First-principles data

Within DFT-PBEsol, a (100)-cut slab of La2Rh2Bi (thickness t ≈ 8 Å (ordered-cell indices), Pr substitution at the outermost La sites) is found to have a magnetic moment of 0.41 μB per atom.
VSn2 (space group P6422) was studied in v2-sregTM, where its magnetic moment equals 0.30 μB per atom.
Within DFT-PBEsol, the (001) facet of Fe5Co6Al (space group Immm) (6.0 Å thick layer) is found to have a magnetic moment of 1.89 μB per atom.
Within DFT-PBEsol, Ru2RhCo3 (space group P3m1) is found to have a magnetic moment of 0.75 μB per atom.
GdPtAl4Ge2 (space group C2/m) was studied in DFT-HSE06, where its magnetic moment equals 0.88 μB per atom.
Ti2Mn2NiRuAl2 (space group P-4m2) was studied in DFT-PBEsol, where its magnetic moment equals 0.31 μB per atom.
The (110) surface of VMn2Zn (space group P4/mmm) (6.2 Å film) was studied in DFT (LDA) (remark: doubtful), where its magnetic moment equals 0.93 μB per atom.
The (10-10) surface of FeB2 (space group P63/mmc) (4.8 Å film) was studied in DFT-r2SCAN, where its magnetic moment equals 0.24 μB per atom.
Within LDA+U, UCuPO (space group P4/nmm) is found to have a magnetic moment of 0.50 μB per atom.
Within mBEEF, the (10-10) surface of K2AgNiBr6 (space group R-3) (6.3 Å film) is found to have a magnetic moment of 0.19 μB per atom.
Within HSE06+D3, a sheet of CuGeO3 (space group C2/m) (1 layer) (remark: not the ground state) is found to have a magnetic moment of 0.20 μB per atom.
Within AM05, the (110) surface of MnCu2In (space group Fm-3m) (6.5 Å film) is found to have a magnetic moment of 0.96 μB per atom.
Within DFT-r2SCAN, NdAl2Ge2 (space group P-3m1) is found to have a magnetic moment of 0.72 μB per atom.
Within DFT-HSE06, Fe4CoPt3 (space group I4/mmm) (remark: doubtful: the cells may be in different spin or electronic states, so their differences needn't come from the stated change) is found to have a magnetic moment of 2.08 μB per atom.
Within DFT-r2SCAN, the (100) surface of MnFe3Co (space group Imm2) (3.6 Å film) is found to have a magnetic moment of 2.85 μB per atom.
Within optB86b-vdW, a (0001)-cut slab of TaNb2Co9 (thickness t ≈ 12 Å (ordered-cell indices), Pt substitution at the outermost Co sites) is found to have a magnetic moment of 0.15 μB per atom.
The (001) surface of AmP (space group Fm-3m) (11.2 Å film) was studied in DFT-PBEsol, where its magnetic moment equals 3.00 μB per atom.
Within EV93, NbVS4 (space group C2/m) is found to have a magnetic moment of 0.30 μB per atom.
Within SOGGA, the (010) facet of MnFe2Co3 (space group Cmmm) (4.0 Å thick layer) is found to have a magnetic moment of 2.30 μB per atom.
CsCl-type TmAu (space group Pm-3m) was studied in PBEsol+U, where its magnetic moment equals 0.72 μB per atom.
CoNi2CuPt (space group C2) was studied in DFT-PBEsol, where its magnetic moment equals 0.61 μB per atom.
Within r2SCAN+D3(BJ), a freestanding sheet of CuAsF5 (space group C2/c) (thickness 1 layer) (remark: not the ground state) is found to have a magnetic moment of 0.14 μB per atom.
The (010) facet of Sc2FeC2 (space group C2/m) (9.2 Å thick layer) was studied in DFT-r2SCAN, where its magnetic moment equals 0.46 μB per atom.
Within DFT-HSE06, Ca2MnBiO6 (space group C2/m) (remark: not the ground state) is found to have a magnetic moment of 0.37 μB per atom.
Ba2SrMnS5O (space group I4mm) was studied in DFT-PBEsol, where its magnetic moment equals 0.21 μB per atom.
Within HSE06+D3, a freestanding sheet of NiPSe3 (space group R-3) (thickness 1 layer) (remark: not the ground state) is found to have a magnetic moment of 0.40 μB per atom.
The (110) facet of ScHfRhCo (space group F-43m) (4.5 Å thick layer) was studied in r2SCAN+SOC, where its magnetic moment equals 0.10 μB per atom.
Experiment gives Fe0.3Ni0.7 (alloy, Fm-3m) a saturation moment per atom of 1.26 μB (magnetisation). Fe3Ni7 (space group C2/m) was studied in DFT-r2SCAN, where its magnetic moment equals 1.41 μB per atom.
The (10-10) facet of GdPdTl (space group P-62m) (13.3 Å thick layer) was studied in DFT-r2SCAN, where its magnetic moment equals 2.48 μB per atom.
The (110) surface of SrLaCoH6 (space group F-43m) (10.3 Å film) was studied in rMS-RPBEl, where its magnetic moment equals 0.22 μB per atom.
Within DFT-HSE06, the (001) facet of Pb2RuBiO6 (space group P21/c) (8.3 Å thick layer) (remark: not the ground state) is found to have a magnetic moment of 0.30 μB per atom.
Within DFT-HSE06, the (10-11) facet of IrPt3Ni3 (space group R-3) (11.0 Å thick layer) is found to have a magnetic moment of 0.81 μB per atom.